Formula, Symmetry, System, Theory, Remark, Result, expt.
Hg₅MgS₆, "P3m1, #156", -, PBEsol, -, "density ρ 6.756 g/cm3; avg. NN distance rNN 2.523 Å; a-axis lattice constant 4.143 Å; unit-cell parameter c 20.17 Å; ⟨dNN⟩ (Hg site, 4-fold coordination) 2.544 Å", -
Sb₄SrZn₄Zr, "P2/m, #10", -1.5% isotropic strain within the (001) plane, PET-OMat-S (machine-learned potential), -, V/N 25.3 Å^3/atom, -
cubic calcium titanate, -, -, GW (G₀W₀@PBEsol), -, theoretical lowest direct bandgap 3.985 eV, "CaTiO3 (orthorhombic perovskite, Pnma): smallest direct gap = 3.5 eV (Gamma-Gamma, approximate)"
IInTe, -, "nanosheet, +3% uniaxial strain along the shortest lattice vector", HSE06@PBE, -, theoretical E_gap 2.59 eV, -
ordered Al₀.₇₅In₀.₂₅P, "P4̄3m, #215", -, GLLB-SC, -, theoretical E_gap 2.96 eV, -
O₆PbRu₂Sn, "P4/mmm, #123", -, PBE, doubtful, net magnetic moment μ 0.35 μB per atom, -
PdRuSi₄, "R3̄m, #166", -0.5% isotropic strain within the (0001) plane, MACE-MPA-0 (machine-learned potential), doubtful: it relaxed to a cell whose proportions differ from the given one's by over 8%, E(ε) − E(0) 0.290 meV atom⁻¹; average in-plane stress (tensile positive) -0.544 GPa, -
CaCd2As2, P-3m1, -, CHGNet 0.3.0 (machine-learned potential), -, V/N 24.9 Å^3/atom, volume = 23.99 Å³/atom (diffraction)
TiVSi4, Amm2, -, PET-OMat-S (machine-learned potential), without LO-TO splitting, ω_max(Γ) 455 cm⁻¹, -
Cd₂MgS₂Se₂Zn, "Fmm2, #42", uniaxially strained by -1.6% along [010], PBE, -, theoretical lowest direct bandgap 1.292 eV, -
calcite (calcium carbonate), -, -, PBEsol, -, theoretical E_gap 5.03 eV, -
Al₆As₇Ga, "R3m, #160", -, PBE+D3(BJ), -, harmonic mean of the directional hole effective masses 0.215 m_0, -